Calculations on Ga4AlN2Sb3 (space group R3m) with r²SCAN (remark: without LO-TO splitting) yield a highest Γ-point phonon frequency of 706 cm⁻¹.
Calculations on KMgSb (space group P4/nmm) with r²SCAN (remark: without LO-TO splitting) yield a highest Γ-point phonon frequency of 269 cm⁻¹.
With PET-OMat-S (machine-learned potential), we obtain for trigonal Al3 In3 N1 P5 (space group P3m1, no. 156) (remark: without LO-TO splitting) a highest Γ-point phonon frequency of 498 cm⁻¹.
Calculations on tetragonal ordered LaIn0.5Al0.5 (space group P4/mmm, no. 123) with GGA-PBEsol (remark: without LO-TO splitting) yield a highest Γ-point phonon frequency of 199 cm⁻¹.
Calculations on monoclinic Al1 Zn3 (space group C2/m, no. 12) (+2% (010) biaxial strain) with HSE (remark: without LO-TO splitting) yield a highest Γ-point phonon frequency of 252 cm⁻¹.
Calculations on monoclinic F1 Mg1 O2 Sb1 (space group P21/m, no. 11) with rVV10 (remark: without LO-TO splitting) yield a highest Γ-point phonon frequency of 638 cm⁻¹.
With GGA-PBEsol, we obtain for ZnTiO3 (space group Cmc21) (remark: without LO-TO splitting) a highest Γ-point phonon frequency of 760 cm⁻¹.
With r2SCAN+D3(BJ), we obtain for K2PI5 (space group I4mm) (remark: without LO-TO splitting) a highest Γ-point phonon frequency of 341 cm⁻¹.
Calculations on zinc-blende GaAs (space group F-43m) (+2.25% shear strain between [001] and [110]) with GFN1-xTB (tight binding) (remark: without LO-TO splitting) yield a highest Γ-point phonon frequency of 217 cm⁻¹. Experiment gives unstrained GaAs (F-43m) a highest zone-centre phonon of 268.2 cm⁻¹ (far-infrared ellipsometry).
With HSE, we obtain for AuSn2Sb (space group R-3m) (+3% biaxial strain in the (0001) plane, other dimensions held) (remark: without LO-TO splitting) a highest Γ-point phonon frequency of 113 cm⁻¹.
With GGA-PBEsol, we obtain for tetragonal Cd1 Hf1 Pd6 (space group P4/mmm, no. 123) (remark: without LO-TO splitting) a highest Γ-point phonon frequency of 203 cm⁻¹.
With r2SCAN+D3(BJ), we obtain for rhombohedral Al1 Bi2 O6 Sc1 (space group R3, no. 146) (ε_biax = +1.5% in the (0001) plane, all other strains zero) (remark: without LO-TO splitting) a highest Γ-point phonon frequency of 701 cm⁻¹.
Calculations on AlBN2 (space group Pmn21) (at 12 GPa) with r²SCAN (remark: without LO-TO splitting) yield a highest Γ-point phonon frequency of 1037 cm⁻¹.
With HSE, we obtain for Ti3Ag (space group Pm-3n) (-3% biaxial strain in the (001) plane, other dimensions held) (remark: without LO-TO splitting) a highest Γ-point phonon frequency of 328 cm⁻¹.
Calculations on rhombohedral N2 Sr1 Zr1 (space group R-3m, no. 166) with r²SCAN (remark: without LO-TO splitting) yield a highest Γ-point phonon frequency of 598 cm⁻¹.
Calculations on SiH3Br (space group Cmc21) (at 1 GPa) with rVV10 (remark: without LO-TO splitting) yield a highest Γ-point phonon frequency of 2246 cm⁻¹.
With GGA-PBEsol, we obtain for tetragonal O2 Rb1 Sc1 (space group P4/nmm, no. 129) (at 3 GPa) (remark: without LO-TO splitting) a highest Γ-point phonon frequency of 782 cm⁻¹.
Calculations on trigonal Cd3 Se1 Te5 Zn3 (space group P3m1, no. 156) with GGA-PBEsol (remark: without LO-TO splitting) yield a highest Γ-point phonon frequency of 216 cm⁻¹.
With r²SCAN, we obtain for tetragonal Al3 Co4 Fe1 (space group P4/mmm, no. 123) (remark: without LO-TO splitting) a highest Γ-point phonon frequency of 414 cm⁻¹.
Calculations on trigonal As2 S1 Sc3 (space group P-3m1, no. 164) with GGA-PBEsol (remark: without LO-TO splitting) yield a highest Γ-point phonon frequency of 305 cm⁻¹.
With r²SCAN, we obtain for MoRu2Si (space group P4/mmm) (remark: without LO-TO splitting) a highest Γ-point phonon frequency of 360 cm⁻¹.
With SOGGA, we obtain for tetragonal Ag1 Ni2 Zn1 (space group P4/mmm, no. 123) (at 6 GPa) (remark: without LO-TO splitting) a highest Γ-point phonon frequency of 280 cm⁻¹.
With r²SCAN, we obtain for tetragonal Bi1 F2 Sb1 Sr2 Zn2 (space group P4mm, no. 99) (remark: without LO-TO splitting) a highest Γ-point phonon frequency of 257 cm⁻¹.
With optB88-vdW, we obtain for rhombohedral At2 Cd1 (space group R-3m, no. 166) (at 2 GPa) (remark: without LO-TO splitting) a highest Γ-point phonon frequency of 126 cm⁻¹.
Calculations on monoclinic Pb3 Te5 Zn2 (space group C2/m, no. 12) with PET-OMAD-S (machine-learned potential) (remark: without LO-TO splitting) yield a highest Γ-point phonon frequency of 151 cm⁻¹.
Calculations on trigonal C1 Ge12 Si3 (space group P3m1, no. 156) with GGA-PBEsol (remark: without LO-TO splitting) yield a highest Γ-point phonon frequency of 628 cm⁻¹.
Calculations on BaMoO4 (space group I41/amd) with PET-OMat-S (machine-learned potential) (remark: without LO-TO splitting) yield a highest Γ-point phonon frequency of 840 cm⁻¹. Measurements on BaMoO4 (I41/a) find a highest zone-centre phonon of 892 cm⁻¹ (spontaneous Raman).
Calculations on monoclinic In5 Sn1 (space group C2/m, no. 12) with GGA-PBEsol (remark: without LO-TO splitting) yield a highest Γ-point phonon frequency of 113 cm⁻¹.
Calculations on CrB-type YSi with PET-OMAD-S (machine-learned potential) (remark: without LO-TO splitting) yield a highest Γ-point phonon frequency of 350 cm⁻¹.
Calculations on cubic Cr3 Ge1 (space group Pm-3n, no. 223) (ε_biax = -3% in the (001) plane, all other strains zero) with GGA-PBEsol (remark: without LO-TO splitting) yield a highest Γ-point phonon frequency of 380 cm⁻¹.
With GGA-PBEsol, we obtain for tetragonal Au1 Cu1 Ge1 Te4 Zn1 (space group I-4, no. 82) (remark: without LO-TO splitting) a highest Γ-point phonon frequency of 202 cm⁻¹.
With MEAM (force field), we obtain for tetragonal Cu2 Ni1 (space group I4/mmm, no. 139) (uniaxial strain ε = -2.4% along [110]) (remark: without LO-TO splitting) a highest Γ-point phonon frequency of 243 cm⁻¹.